Computed values

Task: estimate the r2SCAN result for LiPt$_2$CuO$_6$ (R32, no. 155).
Answer: calculated band gap 0.00 eV

Q: What does RPBE give for ordered Hf$_{0.4}$Zr$_{0.6}$O$_2$ (R-3m, no. 166) ((0001) in-plane biaxial strain of +3%, no out-of-plane cell relaxation)?
A: The electron effective mass is 0.97 m0.

Task: estimate the LAK result for tetragonal rutile tin dioxide (+1% isotropic strain within the (001) plane).
Answer: hole conductivity effective mass (directional harmonic mean) 1.521 m0

Q: What does PBE give for LaGeAlTiO6 (F-43m) (remark: doubtful)?
A: The hole conductivity effective mass (directional harmonic mean) is 1.251 m0.

Q: What does LAK give for Ga$_4$As$_3$Bi (Pmm2, no. 25) (remark: doubtful: it includes the strain energy of another functional's geometry)?
A: The formation energy is -0.32 eV atom⁻¹.

Task: estimate the SevenNet-0 (machine-learned potential) result for Cd2SeS (P-4m2) (-0.75% biaxial strain in the (001) plane).
Answer: cell volume per atom 27.9 Å³/atom

Q: What does PBEsol give for Ba$_2$SbNbTe$_6$ (P-3m1, no. 164) (under an applied pressure of 1 GPa)?
A: The cell volume per atom is 32.3 Å³/atom.

Experimentally, Si0.5Ge0.5 (diamond-type random alloy, Fd-3m) has a highest zone-centre phonon of 490 cm⁻¹ (film, 300 K, Raman scattering).
Task: estimate the PET-OMat-S (machine-learned potential) result for 2H-Si$_{0.5}$Ge$_{0.5}$ (-0.8% isotropic strain within the (0001) plane) (remark: without LO-TO splitting).
Answer: top zone-centre optical mode 404 cm^-1